Compound & Space group & Theory & Shear modulus (isotropic average) [GPa] & Young's modulus (isotropic average) [GPa] & Isotropic Poisson's ratio & Elastic stiffness c11 [GPa] & Elastic stiffness c12 [GPa] & Elastic stiffness c13 [GPa] & experiment \\
\hline
gamma-Ge$_{3}$N$_{4}$ & - & HSE06 hybrid DFT & 185 & 449 & 0.211 & 420 & 179 & 179 & shear modulus = 141 GPa (γ, spinel, nanoindentation) \\
hcp Mg & - & B3LYP & 19.6 & 49.5 & 0.262 & 57.2 & 21.0 & 22.5 & shear modulus = 17 GPa (approximate engineering value), Young's modulus = 44.8 GPa (298 K), Poisson's ratio = 0.28 (hcp, 298 K), C11 = 59.7 GPa (hcp, single crystal, 298 K), C12 = 26.2 GPa (experimental value quoted from the AIP Handbook), C13 = 21.6 GPa (hexagonal, single crystal) \\
InVO4 & Cmcm & vdW-DF3-opt2 & 41.5 & 106 & 0.279 & 200 & 63.3 & 72.0 & - \\
HfGeO$_{4}$ & I4$_{1}$/a, no. 88 & PBE0 & 106 & 276 & 0.307 & 446 & 184 & 144 & - \\
rock-salt CsH & Fm$\bar{3}$m, no. 225 & DFT-LDA & 7.99 & 19.6 & 0.227 & 33.7 & 1.1 & 1.1 & - \\
Be$_{2}$C & Fm$\bar{3}$m, no. 225 & HSEsol & 253 & 546 & 0.0786 & 619 & 14.2 & 14.2 & Young's modulus = 313.81 GPa (293 K), Poisson's ratio = 0.1 (ceramic, 298 K, hot pressed, 92% dense, 90-96% pure) \\
B20 CoSi & P2$_{1}$3, no. 198 & r2SCAN+rVV10 & 135 & 344 & 0.272 & 428 & 163 & 163 & C11 = 345.3 GPa (single crystal, 300 K), C12 = 131.3 GPa (single crystal, 300 K) \\
hcp Er & - & r2SCAN meta-GGA & 32.0 & 77.5 & 0.212 & 90.9 & 31.2 & 17.9 & shear modulus = 29.6 GPa (hcp), Young's modulus = 73.4 GPa (hcp), Poisson's ratio = 0.237 (polycrystal, 295 K), C11 = 84.1 GPa (hexagonal, single crystal, 298 K), C12 = 29.29 GPa (hcp, 300 K), C13 = 22.6 GPa (295 K, measured values compiled by Hearmon) \\
YAP (YAlO$_{3}$) & - & r2SCAN0 & 134 & 334 & 0.249 & 334 & 144 & 138 & - \\
CoPdO$_{2}$ delafossite & - & HSEsol & 109 & 287 & 0.313 & 386 & 148 & 152 & - \\
cubic diamond (C) & - & r2SCAN+D3 & 554 & 1183 & 0.0669 & 1120 & 123 & 123 & shear modulus = 532.23 GPa (cubic, 298 K, quasi-isotropic), Young's modulus = 1200 GPa (diamond, natural diamond), Poisson's ratio = 0.07 (diamond, indenter), C11 = 1080 GPa (diamond), C12 = 125 GPa (cubic, single crystal) \\
scheelite-type BaWO$_{4}$ & I4$_{1}$/a, no. 88 & RPBE & 19.7 & 51.7 & 0.312 & 75.6 & 35.4 & 31.9 & - \\